Simulation summary

compound  space group  case  theory  atomic volume [Å^3/atom]  lab value
SrNi2Zn2  Fmmm  -  MACE-MPA-0 (machine-learned potential)  18.2  -
orthorhombic CsNaTiO3  Cmcm  -  LDA  14.9  -
orthorhombic InGaB2Sb4  Amm2  -  PET-MAD-S 1.6 (machine-learned potential)  24.4  -
orthorhombic MnO  Cmc2_1  -  PBEsol  12.0  MnO (Fm-3m): volume = 10.99 Å³/atom (diffraction)
cubic Zr4CN3  Pm-3m  -  TM  12.2  -
trigonal Au2ZnGa2  P-3m1  -  HSE06  18.0  -
Cu2InGaSe4  I-4  +2% uniaxial strain along [110]  GAM  25.9  -
D019 Fe3Sn  -  -  PBEsol  13.2  volume = 13.98 Å³/atom (diffraction)
orthorhombic Sc2HfO4  Cmmm  -  PBEsol  12.1  -
tetragonal ordered BaSe0.75Te0.25  I4/mmm  ε_[110] = +0.5%, uniaxial  PET-MAD-S 1.6+D3(BJ) (machine-learned potential)  37.7  -
WPt2  Immm  -  HSE12  15.0  -
rhombohedral CdGaSbSe  R3m  (0001)-plane biaxial strain: -1%  PET-OMAD-S (machine-learned potential)  27.9  -
KAu3S2  P-3m1  -  PBEsol  25.6  -
tetragonal NaLiTeO4  I-4  -  B3LYP  16.8  -
Ge2Sn  Imm2  -  TM  26.2  -
orthorhombic ordered MgS0.2Se0.8  Immm  external pressure of 6 GPa  PBEsol  18.2  -